Computed values

r²SCAN+rVV10 predicts that L12 La$_{3}$In has an enthalpy of formation of -0.39 eV atom⁻¹. DFT (r2SCAN) gives TlScS$_{2}$ (R$\bar{3}$m) an electron effective mass for density of states calculations of 1.75 mₑ, a valence-band DOS effective mass of 0.47 mₑ, a minimum interband spacing to the next-higher band over near-edge electron states of 0.29 eV, an electron effective mass in the lightest direction of 0.79 mₑ, a m*$_{e}$ along the heaviest axis of 0.86 mₑ and an energy separation between the CBM and the opposite-spin conduction band edge of 0.00 eV. DFT (r2SCAN) predicts that Ni at an interstitial site ($\mathrm{Ni_{i}}$) in SrMg$_{8}$Ga$_{4}$ (I4/mmm) has a ΔV$_{rel}$(Ni_i) of 15.7 Å^3 and a Δμ$_{tot}$ of the cell upon incorporation of a single Ni atom of 0.00 μB. r²SCAN+rVV10 gives chalcopyrite CdSnAs$_{2}$(100) a surface energy of 0.73 J/m². DFT (r2SCAN) predicts that Ti$_{4}$Ta$_{2}$C$_{5}$ (C2/m) has a r2SCAN full-QHA average linear CTE at 300 K of 5.2 10⁻⁶/K and a proportion of the positive part of the thermal expansion coefficient α at 300 K cancelled by phonons with Grüneisen parameter γ < 0, from the r2SCAN functional of 0.00 %. DFT-LDA predicts that CuAgAu2 (P4/mmm) has a net spin moment of 0.00 μ_B/atom. G0W0@r²SCAN predicts that akimotoite (MgSiO$_{3}$) (R$\bar{3}$) has a calculated lowest direct energy gap at the G0W0 level including spin–orbit interaction of 9.81 eV and a calculated minimum direct gap minus fundamental gap from G0W0 with spin-orbit coupling of 0.11 eV. G0W0@r²SCAN gives Mg$_{2}$WO$_{5}$ (Cmcm) (start: r²SCAN) a smallest vertical quasi-particle gap at the G₀W₀ level with an r²SCAN reference of 5.10 eV and an E$_{g}$,dir − E$_{g}$ (G0W0 on r2SCAN) of 0.38 eV. DFT (r2SCAN) gives Mg at an interstitial site ($\mathrm{Mg_{i}}$) in ordered In$_{0.75}$Al$_{0.25}$N (Cm) (remark: may include the filling of a band) a binding energy for single-Mg insertion of -2.09 eV and a single-Mg insertion potential of -1.04 V. DFT (PBEsol) gives Zr$_{26}$FeP$_{27}$ (Fm$\bar{3}$m) a calculated band-gap energy of 0.00 eV. In the lab, BaB2O4 (R3c) shows a volume of 13.75 Å³/atom (98 K, diffraction). DFT (r2SCAN) gives BaB2O4 (R3c) a mean atomic volume of 13.8 Å³/atom. the study of adsorption in BEEF-vdW (on RPBE's structures) predicts that the (100) surface of Zr3Al (Pm-3m) has a BEEF-vdW ensemble uncertainty in the H adsorption energy of 0.08 eV. DFT (r2SCAN) predicts that ordered Ta$_{0.5}$Nb$_{0.5}$W (Immm) has a net spin moment of 0.00 μ_B/atom. DFT (r2SCAN) gives Lu$_{2}$MgSe$_{4}$ (Pnma) a mass density of 6.51 g/cc, an energy above the convex hull of competing phases of 79 meV atom⁻¹ and an energy of cohesion of 4.77 eV atom⁻¹. derived from HSE06, and from the study of doping limits (r²SCAN, against HSE06's band edges) gives K$_{2}$SnTe$_{3}$ (Cmce) an energy difference between the n-type and p-type doping limits of 1.37 eV. DFT (r2SCAN) gives HfCoGa(11$\bar{2}$1) (P$\bar{6}$2m) (remark: on the CoGa side of (11−21), O next to Hf, H to Co and Hf) an energy barrier for H$_{2}$O dissociation from the molecularly adsorbed state (r²SCAN) of 0.47 eV, a r2SCAN dissociative adsorption energy of H$_{2}$O (adjacent fragments) of -2.44 eV and a r2SCAN transition-state energy for H$_{2}$O dissociation of -0.656 eV. r²SCAN+U+rVV10 gives MgNbOF$_{5}$·4H$_{2}$O (P2$_{1}$) a shear modulus μ of 18 GPa and a modulus of elasticity of 42 GPa. DFT (r2SCAN) gives ordered Cs$_{0.25}$Na$_{0.75}$Li$_{3}$SiO$_{4}$(001) (I4/m) (another cut) a surface energy of 2.83 J/m². r²SCAN+rVV10 gives InSbSe (P2$_{1}$/m) an energy above the convex hull of competing phases of -9 meV atom⁻¹. DFT (r2SCAN) gives Zn$_{3}$Ta$_{2}$O$_{8}$ (C2/c) a mass density of 7.16 g/cc, an energy above the convex hull of competing phases of -1 meV atom⁻¹ and an energy of cohesion of 5.75 eV atom⁻¹. r²SCAN+rVV10 predicts that the (10-1) surface of Y3Pd4Al7 (C2/m) has a surface energy of 1.61 J/m². DFT (PBEsol) gives MoPt$_{3}$Si$_{4}$ (Pnma) a bulk modulus B of 210 GPa. DFT (PBEsol) gives MgTiN$_{2}$(10$\bar{1}$4) (R$\bar{3}$m) a surface energy of 1.19 J/m². hybrid DFT (HSE06) predicts that TiMoN$_{2}$ (P$\bar{6}$m2) has a mass density of 7.49 g/cc. RPBE gives TiNb$_{7}$(110) (Im$\bar{3}$m) (slab: large) a F adsorption energy (RPBE) of -1.88 eV. DFT (r2SCAN) gives Os$_{2}$NbGa (Fm$\bar{3}$m) a mass density of 15.10 g/cc, an energy above the convex hull of competing phases of -46 meV atom⁻¹, an energy of cohesion of 6.64 eV atom⁻¹ and a density of states at the Fermi level of 0.07 per eV per atom. r²SCAN+rVV10 predicts that BaBi$_{2}$O$_{4}$ (C2/m) has a net spin moment of 0.00 μ_B/atom. RPBE gives the (001) surface of orthorhombic Sr2Ge (Pnma) (remark: on (001), next to Ge and Sr) a RPBE energy of H$_{2}$ fragments coadsorbed on neighboring sites of -0.35 eV. DFT (r2SCAN) gives Pr$_{2}$(CN$_{2}$)$_{3}$ (C2/m) an elongation of the equilibrium crystal shape of 1.658, a flatness of the minimum-surface-energy crystal shape of 1.31, a largest {hkl} Wulff area fraction of 35 %, an average surface energy γ$_{avg}$ of the Wulff particle of 0.65 J/m², an E$_{f}$ of a 5 nm nanoparticle of -0.785 eV atom⁻¹ and an equilibrium crystal shape (ECS) sphericity Ψ of 0.85. r²SCANh gives Ca7Cu16SnS16 (P-3m1) a mass density of 4.63 g/cc and an energy above the convex hull of competing phases of 17 meV atom⁻¹. r²SCANh gives Mg4Ga8TiSn3N16 (I-4m2) a calculated SOC-corrected band gap of 2.72 eV, a mass density of 5.41 g/cc and an energy above the convex hull of competing phases of 66 meV atom⁻¹. r²SCAN+rVV10 predicts that yavapaiite-type BaHf(PO$_{4}$)$_{2}$ has a shear modulus μ of 39 GPa and a modulus of elasticity of 98 GPa.